manganese disulfide, neutral Mn vacancy (V(Mn)) in a sheet, 36-atom cell by mBEEF -> net spin moment of the cell 29 μB, largest spin moment on one atom 3.223 μB
wolframite-type nickel molybdate (P2/c), Ir replacing Ni (Ir(Ni)), 1 in 4 by HSE (remark: not the ground state) -> computed widest gap near the Fermi level 0.791 eV, computed gap between filled and empty levels 0.000 eV, net spin moment of the cell 5 μB, largest spin moment on one atom 1.722 μB; vs expt.: undoped NiMoO4 (P2/c): band gap 1.7 eV (polycrystal, 295 K, optical reflectance edge)
full-Heusler Co2MnSi, Ir replacing Co (Ir(Co)), 1 in 16 by GGA-PBEsol -> density of states within about 0.4 eV of the Fermi level 0.398 states/eV per atom, spin polarisation near the Fermi level 57.33 %, net spin moment of the cell 40 μB, largest spin moment on one atom 2.990 μB
SnGe5Se3Te3 (Cm), Bi replacing Se (Bi(Se)) (next to 6 Ge), 1 in 9 by HSE -> computed widest gap near the Fermi level 0.430 eV, computed gap between filled and empty levels 0.000 eV
ordered Ga0.5Al0.5Bi (R3m), (11-20) surface plane, 6.7 Å film by GGA-PBEsol (remark: doubtful) -> work function 4.51 eV
ordered Mg0.6Zn0.4 (Immm), (100) surface plane, 4.4 Å film by LDA -> work function 3.95 eV
rocksalt tin telluride, Co replacing Sn (Co(Sn)), 1 in 16 by LC-ωPBE (remark: doubtful: the cells may differ in a second way, such as a distortion that only some of them made, so their differences needn't come from the stated change) -> computed gap between filled and empty levels 4.678 eV
delafossite CuScO2 (R-3m) by optPBE-vdW -> computed band gap 2.34 eV; vs expt.: optical gap 3.88 eV (3-layer polytype, powder, UV-vis absorption spectra)
Ru5Cr (P1) by r²SCAN -> lattice constant a 2.691 Å, lattice constant b 5.009 Å, lattice constant c 6.289 Å, density 11.66 g/cm³, mean distance to the nearest neighbour 2.594 Å, mean distance from Cr to its 12 nearest neighbours 2.639 Å
La3NPBi (P21/m), (010) surface plane, 6.5 Å film by optPBE-vdW (remark: doubtful: it includes the strain energy of another functional's geometry) -> surface energy 1.02 J/m2
ScHfNi (Pnma) by r²SCAN -> volume 18.5 Å³/atom
Ni7Ta (P-6m2), neutral Ni vacancy (V(Ni)) (site 2 of 3), 24-atom cell, Ta-rich by GGA-PBEsol -> formation energy 1.50 eV
PtSrBa (P3m1) by SevenNet-0 (machine-learned potential) -> volume 46.9 Å³/atom
NiAs-type PtSn (P63/mmc), Ge substituting for Sn, 12.5% Ge by v2-sregTM -> density of states within about 0.4 eV of the Fermi level 0.383 states/eV per atom
NiNbSi2 (P4/nmm), (100) surface plane, 5.3 Å film by TM -> density of states within about 0.2 eV of the Fermi level 0.839 states/eV per atom, largest spin moment on one atom 0.002 μB
Ga4InAsSb4 (R3m), (11-20) surface plane, 8.6 Å film by HSE -> ionization energy 5.00 eV